Sn2Ge2SeTe3 in Pm by GW (G₀W₀@PBE) → computed direct band gap 0.759 eV
ScInO₃ in R32, no. 155 by vdW-DF-cx (remark: doubtful) → harmonic average of the effective mass of holes over crystal directions 1.436 mₑ
Ga₃P₂As in Imm2, no. 44 by PET-MAD-S 1.6 (machine-learned potential) → volume per atom 21.1 A^3/atom
BaTiO₃ (barium titanate) in Amm2, no. 38, (001) biaxial strain, ε = -2.4% by PBEsol → volume per atom 12.4 A^3/atom [measured: unstrained BaTiO3 (Amm2): volume = 12.87 Å³/atom (diffraction)]
BeAl2P2S in P-6m2, on the lattice of BeSc2P2S by r²SCAN → computed bandgap 0.72 eV
GeSi6C6Sn in R3m, -1% uniaxial strain along [11-20] by GFN1-xTB (tight binding) → computed bandgap 0.00 eV
Pb2ZrTiO6 in Pmm2, +2.4% biaxial strain in the (010) plane by AM05+U → computed bandgap 2.31 eV
NbLaBa₂S₆ in C2/m, no. 12, (001) biaxial strain, ε = +0.8% by PBE → cell parameter a 12.53 Å, b 7.281 Å, cell length c 7.395 Å, crystallographic density Dx 4.200 g/cc, mean NN distance 2.644 Å, shortest S nearest-neighbour distance 2.463 Å
SnCdO₂ in P4mm, no. 99 by rev-vdW-DF2 → E_f -1.12 eV atom⁻¹
Ga₃InN₃As in Cm, no. 8 by PET-OMat-S (machine-learned potential) → Voigt–Reuss–Hill shear modulus 50.55 GPa, VRH Young's modulus 130.9 GPa, Poisson's ratio from the Hill-averaged bulk and shear moduli 0.295, empirical-model Hv 7.633 GPa, polycrystalline longitudinal sound velocity 5.420 km s⁻¹, transverse wave speed cT in a polycrystalline solid 2.923 km s⁻¹
ZrHf₄C₂N₃ in Imm2, no. 44, (001) biaxial strain, ε = +0.5% by PBE → cell parameter a 3.281 Å, b 4.612 Å, cell length c 16.25 Å, crystallographic density Dx 11.77 g/cc, mean NN distance 2.277 Å, shortest Zr nearest-neighbour distance 2.306 Å
NbVLi₂O₆ in P4/m, no. 83 by SevenNet-l3i5 (machine-learned potential) (remark: without LO-TO splitting) → highest optical phonon frequency at Γ 824 1/cm
Hf2MoWFe8 in P3m1 by PBEsol (remark: doubtful) → cell parameter a 4.705 Å, cell length c 7.789 Å, crystallographic density Dx 12.05 g/cc, mean NN distance 2.459 Å
Al₄As₃Sb in Pmm2, no. 25 by HSE06 → computed bandgap 1.54 eV
AlNbO₄ (aluminum niobate) in P2₁/c, no. 14 by HSE06@PBE → computed direct band gap 4.203 eV
sinoite (disilicon dinitride oxide), -4.5% (001) biaxial strain, out-of-plane dimension fixed by PBEsol → total (electronic + ionic) dielectric constant 6.3 [measured: unstrained Si2N2O (Cmc21): static permittivity = 6.17 (dielectric measurement at 1 MHz)]
TiSiO₄ (titanium orthosilicate) in F4̄3m, no. 216, using the ZrSiO₄ cell parameters by HSE06 → computed direct band gap 5.126 eV
TiSnPb₂O₆ in I4mm, no. 107 by LDA → harmonic average of the effective mass of holes over crystal directions 0.570 mₑ
anduoite (ruthenium diarsenide), external pressure of 4 GPa by HSEsol → computed bandgap 1.07 eV [measured: RuAs2 (Pnnm) at ambient pressure: band gap = 0.69 eV (powder, temperature-dependent resistivity)]
AgLi₄I₅ in R3̄m, no. 166 by PET-MAD-S 1.6 (machine-learned potential) → lowest zone-center optical phonon frequency (negative if imaginary) 29.50 1/cm
EuSiN₂ in P3m1, no. 156 by PBE → avg. Fermi velocity vF 1.263 10⁵ m/s, largest atomic spin magnetic moment 6.513 μ_B
MgCdSnGeO6 in R3, +3% biaxial strain in the (0001) plane by vdW-DF-cx → CBM effective mass 0.19 mₑ
SnAu₄Mg in F4̄3m, no. 216 by PBE → E_f -0.17 eV atom⁻¹
4H-SiC in P63mc, +1.6% biaxial strain in the (0001) plane by HSE06@PBE → computed direct band gap 4.383 eV [measured: unstrained SiC (3C, F-43m): smallest direct gap = 6.0 eV (298 K)]
V₂SrBa₂O₆ in I4/mmm, no. 139 by PBE+U → magnetization M 0.00 μB/atom
ZnNiLa₂Sb₄ in P4̄m2, no. 115 by MACE-MPA-0 (machine-learned potential) → lowest zone-center optical phonon frequency (negative if imaginary) -38.95 1/cm
perovskite lanthanum lutetium oxide, (010) biaxial strain, ε = +0.8% by MACE-MPA-0 (machine-learned potential) → volume per atom 14.8 A^3/atom
Zr₃Ge₃N₈ in R3, no. 146 by PBE → harmonic average of the effective mass of holes over crystal directions 1.362 mₑ
Nb₅ZrCN₅ in P3m1, no. 156 by PET-OMat-S (machine-learned potential) → volume per atom 11.2 A^3/atom
YPtBi (yttrium platinum bismuthide) in F4̄3m, no. 216, uniaxial strain ∥ [001]: +0.8% by PBEsol (remark: without LO-TO splitting) → highest optical phonon frequency at Γ 164 1/cm
Mn₂CdSiO₆ in P3̄m1, no. 164 by PBE (remark: not the ground state) → largest atomic spin magnetic moment 2.988 μ_B
Se (selenium) in P3₁21, no. 152 by PBE (remark: doubtful: it relaxed to a cell whose proportions differ from the given one's by over 8%) → volume per atom 29.3 A^3/atom [measured: volume = 27.10 Å³/atom (diffraction)]